Simulation summary

Task: estimate the DFT (r2SCAN) result for intermetallic Fe₃Ga₄ [C2/m].
Answer: average volume per atom 13.7 Å³ per atom
In the lab, it shows a volume of 13.88 Å³/atom (diffraction).

Task: estimate the DFT (r2SCAN) result for Zr5FeSb3 [P63/mcm].
Answer: average volume per atom 20.9 Å³ per atom

Q: What does DFT (r2SCAN) give for manganese cobalt ruthenium arsenide (Mn₃CoRu₂As₃) [Amm2]?
A: The average volume per atom is 14.2 Å³ per atom.

Q: What does hybrid DFT (HSE06) give for cesium chromium oxide (Cs₆Cr₂O₇) [P2₁/c]?
A: The average volume per atom is 23.6 Å³ per atom.